DFT results

1. rhombohedral hafnium indium carbide (R3m, No. 160): r2SCAN meta-GGA bulk resistivity at room temperature 12.5 uOhm cm; vs experiment: Hf2InC (P63/mmc): resistivity 20 μΩ cm (polycrystal, 295 K)
2. trigonal MgZn5S5Se (P3m1, No. 156): r2SCAN meta-GGA average volume per atom 20.6 Å³ per atom
3. In2O3 (P63/mmc): HSE06 hybrid DFT formation energy -1.54 eV atom⁻¹; vs experiment: In2O3 (Ia-3): formation enthalpy -221.3 kcal/mol, or -1.919 eV/atom (298 K)
4. cubic intermetallic PtPdNi4 (F-43m, No. 216): r2SCAN+rVV10 formation energy 0.04 eV atom⁻¹
5. tetragonal Pb5SSe2Te2 (I4mm, No. 107): MACE-MPA-0 (machine-learned potential) (remark: without LO-TO splitting) highest optical phonon frequency at Γ 219 cm^-1
6. Pb3Sn3Se2Te4 (C2/m), -1.5% biaxial strain in the (010) plane: r2SCAN0 calculated lowest direct band-gap energy E_dir 1.022 eV
7. orthorhombic intermetallic W2RuNi (Pmm2, No. 25), uniaxially strained by +2% along [001], zero transverse strain: r2SCAN meta-GGA wavenumber of the lowest-lying optical phonon at the Brillouin zone centre (negative if imaginary) 70.96 cm^-1
8. rhombohedral intermetallic Ca2IrNi (R3m, No. 160): HSE06+D3(BJ) (remark: doubtful: the run may have ended in a false, metastable or unconverged electronic or spin state) wavenumber of the lowest-lying optical phonon at the Brillouin zone centre (negative if imaginary) 15.17 cm^-1
9. orthorhombic intermetallic TiPd3Au2 (Cmmm, No. 65): HSE12 calculated electronic band gap 0.00 eV
10. cubic lutetium nickel germanide LuNi4Ge (F-43m, No. 216): r2SCAN meta-GGA theoretical density 10.18 g/cm^3, ⟨dNN⟩ 2.534 angstrom, length of lattice vector a 6.802 angstrom, mean Ge-site bond distance (CN = 16) 2.850 angstrom
11. orthorhombic Cu2FeSiSe4 (Fmm2, No. 42): WC total magnetic moment per atom 0.00 Bohr magnetons per atom
12. tetragonal indium tin fluoride In2SnF4 (I4/mmm, No. 139): r2SCAN+rVV10 (remark: without LO-TO splitting) highest optical phonon frequency at Γ 335 cm^-1
13. cubic copper silicide Cu7Si (Fm-3m, No. 225): HSE06 hybrid DFT (remark: doubtful: the k-mesh, or the interpolation on it, may be too coarse) density of states N(E) averaged over approximately EF ± 0.2 eV 0.224 states/eV per atom
14. trigonal barium zinc oxide (P3121, No. 152), -2% uniaxial strain parallel to [1-100]: HSE06 hybrid DFT average volume per atom 16.7 Å³ per atom; vs experiment: unstrained BaZnO2 (P3121): volume 17.00 Å³/atom (diffraction)
15. GeSi3 (P2/m), -1% biaxial strain in the (010) plane: GFN1-xTB (tight binding) energy difference ΔE with respect to the unstrained lattice 2.292 meV per atom, direction-averaged in-plane stress σip (positive for tension) -1.636 GPa
16. orthorhombic silicon ditelluride (Ibam, No. 72), (001) biaxial strain, ε∥ = +1.5%, ε⊥ = 0: vdW-DF-cx energy difference ΔE with respect to the unstrained lattice 1.676 meV per atom, direction-averaged in-plane stress σip (positive for tension) 0.476 GPa